Task: estimate the GGA-PBE result for NbRu in P4/mmm ([110] axis strained uniaxially by -2.4%).
Answer: cell volume per atom 16 Å³/atom
Experiment gives unstrained NbRu (P4/mmm) a volume of 15.88 Å³/atom (diffraction).

Q: What does GGA-PBEsol give for Mn2PtNi5 in Cmmm?
A: The cell volume per atom is 11 Å³/atom.

Task: estimate the PBE+D3(BJ) result for Mo4Se5Te3 in P3m1 (+1.2% biaxial strain in the (0001) plane).
Answer: unit-cell edge length a 3.394 Å, c-axis length 25.95 Å, crystallographic density D_x 7.449 g/cm³, ⟨d_NN⟩ 2.584 Å, distance from tellurium to the closest atom in its first coordination shell 2.707 Å and longest Te–neighbour distance in the first coordination sphere 2.707 Å

Task: estimate the PBE+U result for BaZn3Mn4O12 in Im-3.
Answer: heat of formation -1.9 eV atom⁻¹

Task: estimate the MACE-MPA-0 (machine-learned potential) result for GaP in P63mc (using the GaAs cell parameters) (remark: without LO-TO splitting).
Answer: highest-frequency Γ mode without LO–TO splitting 305 cm⁻¹
Experimentally, unstrained GaP (zincblende, F-43m) has a highest zone-centre phonon of 365 cm⁻¹ (quoted experimental phonon frequency).

Task: estimate the GGA-PBE result for HfZr2GeO8 in P-4m2.
Answer: directionally averaged hole effective mass (harmonic mean) 1.444 m₀

Task: estimate the Stillinger-Weber (force field) result for ZnHgSSe in R3m.
Answer: incompressibility 71 GPa

Q: What does PW91 give for A-type Lu2O3?
A: The calculated direct band gap is 3.680 eV.
As measured, Lu2O3 (cubic, Ia-3) has a band gap of 5.8 eV.